First-principles data

Compound, Symmetry, System, observed, Theory, Remark, Result
inverse spinel Fe2NiO4, Imma, -, -, PBE0, -, calculated least direct gap 3.90 eV
orthorhombic NaScSe2O6, Pnma, structure relaxed at the r²SCAN level, "optical gap 5.5 eV (298 K, UV-vis diffuse reflectance)", G0W0@PBE, -, calculated band gap 6.36 eV
CsNbB2O6, Pmn21, -, volume 14.58 Å³/atom (diffraction), SCAN, -, volume 14.6 Å³ per atom
Ba3MgSb2O9, P63/mmc, -, volume 14.21 Å³/atom (diffraction), r2SCAN0, -, volume 14.1 Å³ per atom
CsCl-type AuCs, Pm-3m, -, volume 38.71 Å³/atom (diffraction), DFT-r2SCAN, -, volume 39.3 Å³ per atom
scheelite WSrO4, -, -, -, DFT (LDA), -, volume 13.7 Å³ per atom
orthorhombic MgTe2O5, Pbcn, -, -, DFT-r2SCAN, "of the electrons alone, at long wavelengths", refractive index 2.04; birefringence 0.131
rock salt CaTe, -, geometry from r2SCAN plus rVV10 nonlocal correlation, optical gap 4.1 eV, r2SCAN0, -, calculated band gap 3.21 eV
hexagonal Fe2Se3O9, P63/m, -, "Fe2Se3O9 (phase not stated): formation enthalpy -1706.2 kJ/mol, or -1.2631 eV/atom (298 K)", r2SCAN+U, -, energy of formation -1.18 eV per atom
monoclinic ZnBa2Si2O7, C2/c, -, -, PBE+D3, -, energy of formation -2.81 eV per atom
orthorhombic CuGeO3, Pmma, cell and atomic positions from r²SCAN+U+rVV10, -, "r2SCAN+U+rVV10 with independent particles and HSE06's gap, at 589 nm", -, refractive index 1.93; birefringence 0.149
monoclinic Cu4KAsS4, P21, -, -, B3LYP, it relaxed far from the starting structure, energy of formation -0.53 eV per atom
α-La2S3, -, -, "La2S3 (γ, Th3P4-defect structure, I-43d): optical gap 2.9 eV", revPBE+D3, -, calculated least direct gap 0.98 eV
orthorhombic CdGdCsSe3, Cmcm, geometry from r2SCAN plus rVV10 nonlocal correlation, "band gap 2.6 eV (single crystal, (010) face)", HISS, -, calculated least direct gap 3.51 eV
franklinite (Fe2ZnO4), -, -, "formation enthalpy -1169.4 kJ/mol, or -1.7314 eV/atom", r2SCAN0, -, energy of formation -1.98 eV per atom
tetrahedrite Cu12Sb4S13, -, -, "formation enthalpy -929.8 kJ/mol (powder, 298 K, EMF with a Cu+ solid electrolyte)", DFT-r2SCAN, -, energy of formation -0.31 eV per atom